Calculated properties

1. (11-20)-oriented PtKS6I surface (P312, No. 149), 9.2 Å slab: DFT-PBEsol WF 5.19 eV
2. β-Si3N4 (P63/m), (0001) surface, 5.8 Å film: DFT-PBE VBM depth below vacuum 6.28 eV
3. In2CS (R3m, No. 160): PET-OMat-S (machine-learned potential) C44 20.88 GPa
4. InAg3, film, in (10-10) orientation,, approximately 8 Å thick: WC (remark: doubtful) N(E) within ~0.2 eV of EF 0.333 states/eV per atom
5. SnHfGe2O8 (I-4, No. 82), neutral vacancy on the O sublattice (2-fold site), 24 atoms/cell: revPBE calculated maximum bandgap in the neighbourhood of the Fermi energy 1.436 eV, calculated highest occupied to lowest unoccupied eigenvalue gap 1.436 eV
6. (100)-oriented WNb surface (Cmmm, No. 65), 8.0 Å slab: DFT-PBE WF 3.81 eV
7. Ti, (0001) film, about 12 Å thick, with In for the outermost Ti: DFT-PBEsol calculated bandgap 0.00 eV
8. (10-10)-oriented Ti2CN surface (R-3m, No. 166), 5.2 Å slab: rev-vdW-DF2 (remark: doubtful: it includes the strain energy of another functional's geometry) surface energy σ 3.97 J/m^2
9. Cu6AgKO4 (R-3m, No. 166): mBJ harmonic mean of the directional hole effective masses 0.935 m_0
10. (100)-oriented titanium orthosilicate surface (Cmmm, No. 65), 15.7 Å slab: DFT-r2SCAN surface energy σ 0.91 J/m^2
11. BiSbS2Br2 (Pmn2_1, No. 31): PBE+D3 CBM effective mass 0.40 m_0
12. ordered Cd0.25Hg0.75S0.5Te0.5 (Cmm2, No. 35): DFT (LDA) θD from the mean sound velocity 144.3 K
13. (100)-oriented Co2LaGe2 surface (I4/mmm, No. 139), 6.0 Å slab: DFT-r2SCAN surface energy σ 1.65 J/m^2
14. (111)-oriented Rb2SbCl6 surface (Fm-3m, No. 225), 11.7 Å slab: r2SCAN+rVV10 N(E) within ~0.2 eV of EF 0.366 states/eV per atom
15. (001)-oriented B20 nickel monosilicide surface, 8.9 Å slab: DFT-r2SCAN N(E) within ~0.2 eV of EF 0.302 states/eV per atom
16. 6H-silicon carbide (P6_3mc, No. 186), Al on the Si site (site 3 of 3), 1/24 substitution: RPBE calculated maximum bandgap in the neighbourhood of the Fermi energy 1.869 eV, calculated highest occupied to lowest unoccupied eigenvalue gap 0.000 eV; vs observed: undoped SiC (6H, P63mc): band gap = 3.0 eV (300 K)
17. TaRuO4 (Cmmm), (100) surface, 6.4 Å film: DFT (LDA) surface energy σ 1.57 J/m^2
18. PbSiGe2 (P3m1, No. 156), neutral vacancy on the Ge sublattice (next to 1 Pb and 3 Si), 32-site supercell, all Δμ = 0 relative to the elemental phases: DFT (LDA) (remark: doubtful: it includes the strain energy of another functional's geometry) formation energy E_f 0.68 eV
19. SrCaTi2O6 (I-42m): DFT-HSE06 calculated lowest direct band-gap energy E_dir 3.755 eV
20. ordered Na0.5Li0.5NbBr6 (Pc, No. 7), two-dimensional (2D) nanosheet, layer count 1: PET-OMat-S+D3(BJ) (machine-learned potential) cleavage energy Ecl 0.25 J/m^2
21. PdTiGe (P-62m, No. 189): optB88-vdW N(E) within ~0.2 eV of EF 0.559 states/eV per atom
22. (100)-oriented AlGa2NP2 surface (Imm2, No. 44), 5.4 Å slab: DFT-PBEsol mean NN distance 2.115 Å, extent of the slab's atomic coordinates along the surface normal 4.324 Å, minimum atomic pair distance r_min 1.876 Å
23. Sc2YN3 (C2/m, No. 12), Cd on the Sc site (site 1 of 3), 1/8 substitution: PET-OMat-S (machine-learned potential) substitution energy 5.82 eV
24. AlInO3 (R32, No. 155): DFT-PBE (remark: doubtful) harmonic mean of the directional hole effective masses 1.894 m_0
25. (100)-oriented NiFeB2 surface (Pmn2_1, No. 31), 4.6 Å slab: DFT-PBEsol (remark: doubtful) N(E) within ~0.2 eV of EF 0.472 states/eV per atom
26. (11-20)-oriented sodium bismuth sulfide surface (R-3m, No. 166), 4.0 Å slab: PBE+D3(BJ) electron affinity χ 2.50 eV
27. MgZnO2 (R3m), (11-20) surface, 4.9 Å film: HSE06@PBE electron affinity χ 3.18 eV
28. Zr2CS MAX phase (P63/mmc): DFT-PBE cell length a 3.422 Å, unit-cell parameter c 12.22 Å, density 6.072 g/cm^3, mean NN distance 2.417 Å, minimum atomic pair distance r_min 2.326 Å; vs observed: a = 3.41, c = 12.148 Å (powder XRD), density = 6.2 g/cm³
29. PtTe (R-3m, No. 166), P on the Te site, 7.14% P-doped, under +1% (0001) epitaxial strain: rev-vdW-DF2 cell length a 4.026 Å, unit-cell parameter c 19.80 Å, mean distance between the dopant and its 3 nearest neighbours 2.317 Å, volume change per atom -0.733 %
30. CuSbS2 (Pnma): DFT-PBE (remark: doubtful: it includes the strain energy of another functional's geometry) formation energy -0.23 eV/atom; vs observed: formation enthalpy = -127 kJ/mol (at 298 K, by electromotive force measurements)
31. TiSiC2 (R3m), (11-20) surface, 9.6 Å film: HSE03 calculated lowest direct band-gap energy E_dir 1.554 eV
32. (11-20)-oriented GaInNAs surface (R3m, No. 160), 5.4 Å slab: DFT-PBEsol mean NN distance 2.152 Å, extent of the slab's atomic coordinates along the surface normal 4.737 Å, minimum atomic pair distance r_min 1.896 Å